Computed values

- Al2AsP (P3m1): DFT (PBE) G_H 41.97 GPa, Hill Young's modulus E_H 106.0 GPa, second-order elastic constant C11 136.6 GPa, second-order elastic constant C12 50.37 GPa, second-order elastic constant C13 35.74 GPa
- WMo₂N₃ (No. 194): PET-MAD-S 1.6 (machine-learned potential) G_H 175.7 GPa, Hill Young's modulus E_H 443.1 GPa, energy difference ΔE with respect to the P-3m1 ordered configuration -0.593 meV per atom
- BaSe (No. 194), 0.5 GPa, wurtzite starting geometry: r2SCAN meta-GGA G_H 7.53 GPa, Hill Young's modulus E_H 20.94 GPa, H − H_B1 169.1 meV per atom
- Mo₂Cr₂CN₃ (No. 164): MACE-MPA-0 (machine-learned potential) G_H 171.5 GPa, Hill Young's modulus E_H 448.4 GPa, highest Γ-point phonon frequency of the simulation cell 657.4 cm-1, energy difference ΔE with respect to the P3m1 ordered configuration -1.889 meV per atom
- B1 InAs: PET-MAD-S 1.6 (machine-learned potential) G_H 30.17 GPa, Hill Young's modulus E_H 77.76 GPa, second-order elastic constant C11 133.4 GPa, second-order elastic constant C12 25.19 GPa, second-order elastic constant C44 19.98 GPa, ν (Hill average) 0.288 [experiment: InAs (F-43m): shear modulus = 29.5 GPa (isotropic average of measured elastic constants), Young's modulus = 74 GPa, Poisson's ratio = 0.3]
- SiGe (No. 156): SevenNet-0 (machine-learned potential) G_H 31.46 GPa, Hill Young's modulus E_H 82.21 GPa, second-order elastic constant C11 111.2 GPa, second-order elastic constant C12 49.54 GPa, second-order elastic constant C13 46.26 GPa, second-order elastic constant C33 131.6 GPa
- Ti4NbN5 (C2/m): GFN1-xTB (tight binding) G_H 123.2 GPa, Hill Young's modulus E_H 315.4 GPa, ν (Hill average) 0.280, longitudinal sound speed in the polycrystalline material 7.655 km/s, polycrystalline transverse sound velocity 4.233 km/s, Debye temperature from elastic wave velocities 686.5 K
- Ba₂ZrTaO₆ (No. 123): MACE-MPA-0 (machine-learned potential) G_H 77.25 GPa, Hill Young's modulus E_H 198.2 GPa, second-order elastic constant C11 283.6 GPa, second-order elastic constant C12 88.49 GPa, second-order elastic constant C13 87.05 GPa, second-order elastic constant C33 278.9 GPa
- Y2Pd2SiTe (R3m): PET-OMat-S (machine-learned potential) G_H 34.63 GPa, Hill Young's modulus E_H 90.70 GPa, second-order elastic constant C11 130.3 GPa, second-order elastic constant C12 61.15 GPa, second-order elastic constant C13 52.76 GPa, second-order elastic constant C33 121.6 GPa
- InGa₂As₃ (No. 186): GFN1-xTB (tight binding) G_H 24.71 GPa, Hill Young's modulus E_H 65.11 GPa, second-order elastic constant C11 93.37 GPa, second-order elastic constant C12 43.06 GPa, second-order elastic constant C13 35.01 GPa, second-order elastic constant C33 125.2 GPa
- Co₂PtAl₂ (No. 139): SevenNet-l3i5 (machine-learned potential) G_H 58.78 GPa, Hill Young's modulus E_H 159.8 GPa, second-order elastic constant C11 235.4 GPa, second-order elastic constant C12 155.4 GPa, second-order elastic constant C13 170.2 GPa, second-order elastic constant C33 247.1 GPa
- TiSiC₂ (No. 156): MACE-MPA-0+D3(BJ) (machine-learned potential) G_H 69.61 GPa, Hill Young's modulus E_H 185.2 GPa, second-order elastic constant C11 303.6 GPa, second-order elastic constant C12 141.7 GPa, second-order elastic constant C13 141.1 GPa, second-order elastic constant C33 210.9 GPa
- Ca2Sb (I4/mmm), on the lattice of La2Sb: PET-OMAD-S (machine-learned potential) G_H 24.46 GPa, Hill Young's modulus E_H 56.83 GPa, second-order elastic constant C11 66.58 GPa, second-order elastic constant C12 12.28 GPa, second-order elastic constant C13 11.07 GPa, second-order elastic constant C33 51.83 GPa
- MgHfAgTl (No. 216): PET-OMat-S (machine-learned potential) G_H 20.96 GPa, Hill Young's modulus E_H 57.51 GPa, second-order elastic constant C11 88.06 GPa, second-order elastic constant C12 68.11 GPa, second-order elastic constant C44 34.28 GPa, ν (Hill average) 0.372
- MnNiZn2Te4 (Pmm2): PET-OMat-S (machine-learned potential) G_H 11.45 GPa, Hill Young's modulus E_H 31.67 GPa
- Na₆ZnGa₂ (No. 166): PET-MAD-S 1.6 (machine-learned potential) G_H 8.69 GPa, Hill Young's modulus E_H 22.87 GPa, ν (Hill average) 0.316, longitudinal sound speed in the polycrystalline material 3.658 km/s, polycrystalline transverse sound velocity 1.896 km/s, Debye temperature from elastic wave velocities 212.8 K
- CSi₃ (No. 42): GFN1-xTB (tight binding) G_H 55.54 GPa, Hill Young's modulus E_H 144.8 GPa
- Ta₇WC₆Si₂ (No. 8): MACE-MPA-0 (machine-learned potential) G_H 101.2 GPa, Hill Young's modulus E_H 269.5 GPa, ν (Hill average) 0.332, longitudinal sound speed in the polycrystalline material 5.561 km/s, polycrystalline transverse sound velocity 2.789 km/s, Debye temperature from elastic wave velocities 400.2 K
- Sc₂AlGaO₆ (No. 146): PET-OMat-S (machine-learned potential) G_H 86.38 GPa, Hill Young's modulus E_H 224.8 GPa, second-order elastic constant C11 330.8 GPa, second-order elastic constant C12 157.0 GPa, second-order elastic constant C13 110.9 GPa, second-order elastic constant C33 290.7 GPa
- Heusler Ru₂TiSn, with the lattice vectors of Ru₂FeSn: MACE-MPA-0 (machine-learned potential) G_H 121.9 GPa, Hill Young's modulus E_H 313.3 GPa, second-order elastic constant C11 392.0 GPa, second-order elastic constant C12 168.2 GPa, second-order elastic constant C44 129.1 GPa, ν (Hill average) 0.285
- Ba2Sn3 (Immm): MACE-MPA-0 (machine-learned potential) G_H 13.10 GPa, Hill Young's modulus E_H 34.23 GPa, ν (Hill average) 0.306, longitudinal sound speed in the polycrystalline material 2.844 km/s, polycrystalline transverse sound velocity 1.503 km/s, Debye temperature from elastic wave velocities 151.3 K
- Ga₅P₄As (No. 119): GFN1-xTB (tight binding) G_H 37.44 GPa, Hill Young's modulus E_H 94.60 GPa, second-order elastic constant C11 123.0 GPa, second-order elastic constant C12 28.04 GPa, second-order elastic constant C13 49.00 GPa, second-order elastic constant C33 101.6 GPa
- MgLa₆Al (No. 123): PET-OMAD-S (machine-learned potential) G_H 13.10 GPa, Hill Young's modulus E_H 34.91 GPa, second-order elastic constant C11 50.79 GPa, second-order elastic constant C12 29.21 GPa, second-order elastic constant C13 25.63 GPa, second-order elastic constant C33 49.97 GPa
- Ni6SbS2 (I4mm): MACE-MPA-0 (machine-learned potential) G_H 46.06 GPa, Hill Young's modulus E_H 123.3 GPa, second-order elastic constant C11 192.3 GPa, second-order elastic constant C12 84.29 GPa, second-order elastic constant C13 99.45 GPa, second-order elastic constant C33 192.6 GPa